According to the learned potential PET-MAD, at its own relaxed structure and not DFT's, ZnRhTe2Cl in R3m has a volume V after geometry optimisation with a machine-learned force field of 25.26 A^3/atom, a formation energy ΔE_f with structures relaxed and evaluated by a machine-learned interatomic potential of -0.536 eV/atom and a ΔE_MLIP vs. competing phases (all phases MLIP-relaxed) of 225 meV/atom. At the DFT-r2SCAN level, Al3 Li1 P2 S2 in #216 shows a cell volume per atom of 20 A^3/atom. At the DFT-r2SCAN level, ordered KI0.5Cl0.5 in #123 shows a formation energy from the elements of -1.9 eV/atom. At the DD-r2SCANH level, Al6 B8 Ca3 O24 in #146 shows a DD-r2SCANH minimum direct gap minus fundamental gap of 0.07 eV. According to DFT-r2SCAN, Li3 N3 O2 P2 in #36 has a formation energy from the elements of -1.6 eV/atom. According to DFT-r2SCAN, Ag1 Cl3 Fe1 in #161 has a formation energy from the elements of -0.9 eV/atom. According to r2SCAN+rVV10, As2 K1 Ru2 in #139 has a crystallographic density D_x of 6.18 g/cc, an E_compound − E_competing phases of -56 meV/atom, a cohesive energy E_c of 4.55 eV/atom and a DOS at the Fermi level of 0.48 per eV per atom. According to DFT-r2SCAN, As6 K4 Mn7 in #5 has a cell volume per atom of 24 A^3/atom. According to DFT-r2SCAN, Cu2 Fe4 O9 Tl4 in #8 has a calculated E_gap of 1.6 eV. At the DFT-r2SCAN level, B4 Mo1 Ta2 in #44 shows a formation energy from the elements of -0.7 eV/atom. At the DFT-PBE level, Ca1 Eu1 Gd2 O5 in #63 shows a net spin moment of 0.0 μ_B/atom. According to DFT-PBE, Ca2 Lu1 O6 Ta1 in #14 has a net spin moment of 0.0 μ_B/atom. At the r2SCAN+U level, Cr1 O3 Si1 in #62 shows a crystallographic density D_x of 3.87 g/cc and an E_compound − E_competing phases of 111 meV/atom. According to DFT-r2SCAN, I1 O4 Rb1 in #141 has a calculated E_gap of 3.4 eV. According to DFT-HSE06, O4 S1 Zn1 in #82 has a formation energy from the elements of -1.5 eV/atom. Experimentally, O4 S1 Zn1 (Pnma) has a formation enthalpy of -983 kJ/mol (powder, standard thermochemical table). According to DFT-PBE, Ba1 Er3 N1 O4 in #36 has a cell volume per atom of 15 A^3/atom. According to r2SCAN+rVV10, Li1 Mo2 O4 in #2 has a bulk modulus B of 97 GPa. At the r2SCAN+rVV10 level, C2 Fe1 N2 S2 in #12 shows a formation energy from the elements of 0.1 eV/atom. At the DFT-HSE06 level, Al1 Mg2 N5 Si2 in #9 shows a calculated min. direct gap of 4.98 eV. According to r2SCAN+U, Cl12 Mn5 in #2 (remark: the magnetic order is undecided) has a highest magnetic moment on any atom of 4.32 μ_B, a μ_0M_s of 0.68 T, a magnitude of the spin polarization at the Fermi level of 100 % and a FM stabilisation energy against the most favourable competing order of 2 meV per magnetic atom. According to DFT-r2SCAN, Hf1 Mo1 O7 Te1 in #146 has a crystallographic density D_x of 4.43 g/cc, an E_compound − E_competing phases of 27 meV/atom and a cohesive energy E_c of 5.69 eV/atom. At the r2SCAN+U level, Cd2CoFeO6 in P-1 shows a cell volume per atom of 11 A^3/atom. According to DFT-HSE06, Al3 As1 Cu2 Se4 in #119 has a calculated min. direct gap of 1.82 eV. According to DFT-HSE06, ordered Rb1.5Na0.5PdH2 in #11 has a calculated min. direct gap of 1.10 eV. According to DFT-r2SCAN, Mn2 O3 in #71 has a highest magnetic moment on any atom of 3.45 μ_B, a μ_0M_s of 1.76 T, a magnitude of the spin polarization at the Fermi level of 100 % and a FM stabilisation energy against the most favourable competing order of 3 meV per magnetic atom. As measured, Mn2 O3 (Pbca) has an ordered moment of 4.2 μB (for Mn, 2 K, neutron powder diffraction). At the DFT-PBE level, Al1 H1 O4 Si1 in #10 shows a modulus of rigidity of 178 GPa and an E of 426 GPa. At the DFT-HSE06 level, AsI2F3 in I-4 shows a calculated min. direct gap of 2.18 eV. According to DFT-r2SCAN, Gd1 Te2 in #71 has a crystallographic density D_x of 7.22 g/cc, an E_compound − E_competing phases of 26 meV/atom, a cohesive energy E_c of 4.22 eV/atom and a DOS at the Fermi level of 0.32 per eV per atom. According to r2SCANh, Li3 Na3 O1 S2 in #119 has a cell volume per atom of 16 A^3/atom. At the DFT-PBE level, Au1 La4 O4 Sb1 in #65 shows a calculated E_gap of 0.9 eV. At the DFT-r2SCAN level, Ba1 Ge1 Rh2 Sn1 in #129 shows a crystallographic density D_x of 8.30 g/cc, an E_compound − E_competing phases of 81 meV/atom, a cohesive energy E_c of 4.67 eV/atom and a DOS at the Fermi level of 0.68 per eV per atom. At the DFT-PBE level, Ce1 S2 Y1 in #166 shows a modulus of rigidity of 47 GPa and an E of 119 GPa.